Simulation summary

According to optB88-vdW, HfTiAl2 (P4/mmm) has a volume of 17.5 Å³ per atom.
According to N12, Mo3 Rh5 (Amm2, #38) has a volume of 14.2 Å³ per atom.
According to DFT-r2SCAN, As2 Ni1 Pd1 Zn2 (P-4m2, #115) (uniaxial strain ∥ [100]: +1.5%) has a volume of 16.1 Å³ per atom.
According to GFN1-xTB (tight binding), C1 N4 Si2 (Aea2, #41) has a volume of 14.3 Å³ per atom.
According to BEEF-vdW, Hg2 Pb4 Se5 Te1 (P-3m1, #164) has a volume of 29.9 Å³ per atom.
According to r2SCAN+D3(BJ), Mo1 S4 Se2 Ti2 (P-6m2, #187) has a volume of 20.1 Å³ per atom.
At the r2SCAN+D3(BJ)-ATM+SOC level, Pt8Ag (I4/mmm) shows a volume of 15.4 Å³ per atom.
Experiment gives ZrTe (P-6m2) a volume of 23.68 Å³/atom (diffraction). According to DFT-HSE06, zirconium monotelluride (ZrTe) (I4<sub>1</sub>md, #109) has a volume of 23.8 Å³ per atom.
At the DFT-PBEsol level, Al1 Cd2 N1 O2 (Cmc2<sub>1</sub>, #36) shows a volume of 13.7 Å³ per atom.
Measurements on AgAlO2 (P63/mmc) find a volume of 11.09 Å³/atom (diffraction). According to DFT-r2SCAN, delafossite AgAlO2 (R-3m) has a volume of 11.0 Å³ per atom.
According to SevenNet-0 (machine-learned potential), Tl2SnTe (I-42d) has a volume of 40.0 Å³ per atom.
According to DFT-r2SCAN, Ca1 F6 V1 Zn1 (P312, #149) has a volume of 13.2 Å³ per atom.
Measurements on Bi2Se3 (R-3m) find a volume of 28.38 Å³/atom (diffraction). According to PET-OMat-S (machine-learned potential), bismuth selenide (Bi<sub>2</sub>Se<sub>3</sub>) (P2<sub>1</sub>/m, #11) has a volume of 33.0 Å³ per atom.
According to r2SCAN+rVV10, Al1 In1 N3 Sc1 (P3m1, #156) (ε<sub>biax</sub> = +1% in the (0001) plane) has a volume of 10.9 Å³ per atom.
At the MACE-MPA-0 (machine-learned potential) level, Rb2SrSe2O8 (R-3m) shows a volume of 17.3 Å³ per atom.
At the DFT-HSE06 level, Al1 Co2 Ga2 (P-3m1, #164) shows a volume of 13.2 Å³ per atom.
According to DFT-HSE06, Cs2 Se3 Ti1 (Cmcm, #63) has a volume of 35.6 Å³ per atom.
According to DFT-PBEsol, InAl (Pmmn) has a volume of 22.2 Å³ per atom.
At the DFT-r2SCAN level, Zn5S2Te3 (Imm2) shows a volume of 24.7 Å³ per atom.
According to DFT-PBEsol, strontium orthogermanate (Sr<sub>2</sub>GeO<sub>4</sub>) (I4/mmm, #139) (ε<sub>biax</sub> = +1% in the (001) plane) has a volume of 13.1 Å³ per atom.
According to DFT-r2SCAN, Ba1 Bi1 O6 Sb1 (P312, #149) has a volume of 16.7 Å³ per atom.
At the MS-PBEl level, Ge1 La1 P1 Ru2 (I4mm, #107) shows a volume of 17.7 Å³ per atom.
As measured, unstrained ZnO (P63mc) has a volume of 11.80 Å³/atom (diffraction). At the DFT-HSE06 level, zinc oxide (ZnO) (ε<sub>biax</sub> = -2.4% in the (10-10) plane) shows a volume of 11.7 Å³ per atom.
At the r2SCAN+rVV10 level, LaYCo (Immm) (+0.8% uniaxial strain along [100]) shows a volume of 25.6 Å³ per atom.
At the PET-OMAD-S (machine-learned potential) level, CaZnGa2Al (I-4m2) (+3% biaxial strain in the (001) plane) shows a volume of 19.6 Å³ per atom.
According to PET-OMAD-S (machine-learned potential), Heusler LiPd<sub>2</sub>Ge has a volume of 13.4 Å³ per atom.
According to DFT-PBEsol, Y3Fe2In (P4/mmm) has a volume of 21.1 Å³ per atom.
At the DFT-PBEsol level, Rb2HfBr4I2 (C2/m) shows a volume of 36.4 Å³ per atom.
At the EAM (force field) level, Au1 Ni2 Pt3 (P4/mmm, #123) (external pressure of 5 GPa) shows a volume of 13.4 Å³ per atom.
At the PET-OMAD-S (machine-learned potential) level, chalcopyrite MgSnP<sub>2</sub> shows a volume of 24.8 Å³ per atom.
At the HSE06+D3(BJ) level, SiSTe (P21/c) shows a volume of 27.0 Å³ per atom.
At the GFN1-xTB (tight binding) level, ordered W<sub>0.75</sub>Mo<sub>0.25</sub>Se<sub>2</sub> (P-6m2, #187) (ε<sub>biax</sub> = +2.4% in the (0001) plane) (remark: doubtful: it relaxed to a cell whose proportions differ from the given one's by over 8%) shows a volume of 19.8 Å³ per atom.